First-principles data

formula & symmetry & system & theory & remark & result & lab value \\
\hline
Fr2NbSeCl5 & I4mm, No. 107 & - & r2SCAN & - & mean electronic relative permittivity 3.215; long-wavelength refractive index (mean over directions) 1.793 & - \\
PtAu2Zn3 & P4/mmm, No. 123 & - & PBEsol & - & bulk modulus 159 GPa & - \\
Cu2CdSiS2TeSe & P1, No. 1 & - & WC & doubtful: it includes the strain energy of another functional's geometry & energy of mixing from Cu2CdSiS2Se2 and Cu2CdSiS2Te2 in the C2 structure 5.909 meV/atom & - \\
Hg2GeTe4 & I-4, No. 82 & - & WC & doubtful: it includes the strain energy of another functional's geometry & formation energy -0.09 eV/atom & - \\
Ga4AsPSb2 & I-4 & - & PBEsol & - & theoretical band gap 0.46 eV & - \\
Zr4TiCu & P4/mmm & - & r2SCAN & - & density of states within about 0.2 eV of the Fermi level 1.167 states/eV per atom; Drude plasma energy (mean over directions) 3.687 eV; Drude plasma energy (in the basal plane) 3.986 eV; Drude plasma energy (along c) 3.004 eV; resistivity times mean free path, ρλ (mean over directions) 11.55 10⁻¹⁶ Ω m²; resistivity times mean free path, ρλ (in the basal plane) 9.666 10⁻¹⁶ Ω m² & - \\
InGa3Sb2As2 & R3m & - & LDA & - & volume 26.4 Å³/atom & - \\
KNaIn2Si2 & P4mm & - & HSE06 & doubtful: it includes the strain energy of another functional's geometry & formation energy 0.04 eV/atom & - \\
ZrCuSiAs-type LaZnAsO & - & - & HSE06 & - & lattice constant a 4.095 Å; lattice constant c 9.131 Å; density 6.404 g/cm³; mean distance to the nearest neighbour 2.472 Å & a = 4.096, c = 9.07 Å (single crystal, single-crystal X-ray diffraction) \\
SrAgO2 & P4/mmm, No. 123 & under uniaxial strain of +0.8% in the [001] direction & PBEsol & without LO-TO splitting & highest zone-center phonon frequency 566 cm-1 & - \\
GaAl2BN4 & I-42m, No. 121 & biaxially strained by -3% in the (001) plane & r2SCAN & without LO-TO splitting & highest zone-center phonon frequency 832 cm-1 & - \\
Cs3K2AuSb2 & R-3m, No. 166 & biaxially strained by -1.2% in the (0001) plane & PBEsol & - & energy relative to the unstrained cell 1.527 meV/atom; mean in-plane stress, positive in tension -0.528 GPa & - \\
AgTaO3 & C2/m, No. 12 & biaxially strained by +0.8% in the (010) plane & r2SCAN & - & longest distance from O to its first shell of neighbours 2.266 Å; strain normal to the (010) plane -0.778 % & - \\
TaRhNi2 & P4/mmm, No. 123 & - & LDA & without LO-TO splitting & highest zone-center phonon frequency 265 cm-1 & - \\
ZnAu2Sn & Fm-3m, No. 225 & - & r²SCAN+rVV10 & - & formation energy 0.03 eV/atom & - \\
In3GaAlSb5 & R3m, No. 160 & - & HSE12s+SOC & - & volume 32.6 Å³/atom & - \\
Ca6HfSe8 & Fm-3m & - & MACE-MPA-0 (machine-learned potential) & - & volume 27.9 Å³/atom & - \\
Hg4ZnS3Se2 & R3m, No. 160 & - & HSEsol & - & volume 25.1 Å³/atom & - \\
wurtzite CdSe & - & under uniaxial strain of +0.75% in the [11-20] direction & r2SCAN & - & lowest optical phonon at the zone centre (negative if imaginary) 33.96 cm⁻¹ & - \\
LiTlZrF6 & P312, No. 149 & biaxially strained by -1.5% in the (0001) plane & r2SCAN & - & strain normal to the (0001) plane 1.634 % & - \\
RbGeSbI6 & P312, No. 149 & - & HSE06 & - & theoretical smallest direct gap 3.056 eV & - \\
hexagonal ZrO & - & - & PBEsol & - & lowest optical phonon at the zone centre (negative if imaginary) 189.7 cm⁻¹ & - \\
PbCd5Se6 & C2/m, No. 12 & - & r2SCAN & - & formation energy -0.67 eV/atom & - \\
TaNb2Ge6 & C222 & - & PBEsol & - & formation energy -0.41 eV/atom & - \\